First-principles data

compound, symmetry, system, measured, method, remark, computed band gap [eV]
rock-salt AgCl, Fm-3m, "(001) facet, 8.2 Å film", "bulk AgCl (rock-salt, Fm-3m): band gap = 3.2 eV (300 K, indirect)", TPSS, -, 1.26
Li2FCl, P3m1, "(11-20) facet, 10.7 Å film", -, PBE, -, 5.55
In3GaPSb3, Pmm2, -, -, PBE0, "doubtful: the step to a band edge, which was taken from another method's bands, may not hold here", 0.00
wurtzite CdS, P6_3mc, -, band gap = 2.5 eV, PBE0@PBE, -, 2.83